Computed values

## orthorhombic nickel sulfate (NiSO4) (Cmcm, orthorhombic)
r2SCAN results
largest atomic moment: 1.68 μB
magnetisation: 0.00 T
lead of parallel spins over the best other order: -16 meV per magnetic atom
measured: ordered moment 2.1 μB (orthorhombic, for Ni, 4.2 K)

## rhombohedral La3Mn2Sb3O14 (R-3m, rhombohedral)
r2SCAN+U results
remark: the magnetic order is undecided
largest atomic moment: 4.28 μB
magnetisation: 0.00 T
lead of parallel spins over the best other order: -1 meV per magnetic atom

## orthorhombic Ba2RuO3 (barium ruthenium oxide) (Immm, orthorhombic)
r2SCAN results
largest atomic moment: 1.01 μB
magnetisation: 0.00 T
lead of parallel spins over the best other order: -26 meV per magnetic atom

## MnSn (P6/mmm)
r2SCAN results
largest atomic moment: 3.54 μB
magnetisation: 0.00 T
size of the spin polarisation at Fermi level: 0.00 %
lead of parallel spins over the best other order: -45 meV per magnetic atom

## monoclinic intermetallic Mn2Zn5 (C2/c, monoclinic)
r2SCAN results
largest atomic moment: 3.73 μB
magnetisation: 0.00 T
size of the spin polarisation at Fermi level: 0.00 %
lead of parallel spins over the best other order: -33 meV per magnetic atom

## orthorhombic vanadium(III) oxychloride (VOCl) (Pmmn, orthorhombic)
r2SCAN+U+rVV10 results
largest atomic moment: 1.51 μB
magnetisation: 0.00 T
lead of parallel spins over the best other order: -13 meV per magnetic atom
measured: ordered moment 1.48 μB (orthorhombic, for V, 4 K)

## Ni15PdAl4 (P4/mmm)
r2SCAN results
largest atomic moment: 0.71 μB
magnetisation: 0.32 T
size of the spin polarisation at Fermi level: 50 %
lead of parallel spins over the best other order: 15 meV per magnetic atom

## Ti7Sn4 (P63/mmc)
r2SCAN results
remark: the magnetic order is undecided
largest atomic moment: 0.97 μB
magnetisation: 0.03 T
size of the spin polarisation at Fermi level: 9 %
lead of parallel spins over the best other order: -10 meV per magnetic atom

## tetragonal intermetallic Mn2Pd7Sn3 (I4/mmm, tetragonal)
r2SCAN results
remark: the magnetic order is undecided
largest atomic moment: 4.20 μB
magnetisation: 0.54 T
size of the spin polarisation at Fermi level: 2 %
lead of parallel spins over the best other order: 0.0 meV per magnetic atom

## trigonal Mn2Ga2Si (manganese gallium silicide) (P-3m1, trigonal)
r2SCAN results
remark: the magnetic order is undecided
largest atomic moment: 2.46 μB
magnetisation: 0.77 T
size of the spin polarisation at Fermi level: 33 %
lead of parallel spins over the best other order: 3 meV per magnetic atom

## BiCrO3 (C2/c)
r2SCAN+rVV10 results
largest atomic moment: 2.37 μB
magnetisation: 0.00 T
lead of parallel spins over the best other order: -34 meV per magnetic atom
measured: ordered moment 2.55 μB (for Cr, by neutron diffraction), saturation moment per atom 0.01 μB (in a saturating field, approximate weak net moment of antiferromagnet, below 120 K)

## tetragonal intermetallic Co8Al (I4/mmm, tetragonal)
r2SCAN results
largest atomic moment: 1.84 μB
magnetisation: 1.61 T
size of the spin polarisation at Fermi level: 50 %
lead of parallel spins over the best other order: 187 meV per magnetic atom

## monoclinic Fe4Ti2O9 (iron titanium oxide) (Cc, monoclinic)
r2SCAN results
largest atomic moment: 3.64 μB
magnetisation: 0.00 T
lead of parallel spins over the best other order: -92 meV per magnetic atom

## trigonal Gd2AsI2 (P-3m1, trigonal)
r2SCAN+rVV10 results
remark: the magnetic order is undecided
largest atomic moment: 7.05 μB
magnetisation: 0.00 T
size of the spin polarisation at Fermi level: 0.00 %
lead of parallel spins over the best other order: -4 meV per magnetic atom

## rhombohedral intermetallic Fe8Al3 (R-3m, rhombohedral)
r2SCAN+rVV10 results
largest atomic moment: 2.68 μB
magnetisation: 1.72 T
size of the spin polarisation at Fermi level: 68 %
lead of parallel spins over the best other order: 18 meV per magnetic atom

## monoclinic intermetallic Fe2CoAl4 (C2/m, monoclinic)
r2SCAN results
largest atomic moment: 2.18 μB
magnetisation: 0.00 T
size of the spin polarisation at Fermi level: 0.00 %
lead of parallel spins over the best other order: -56 meV per magnetic atom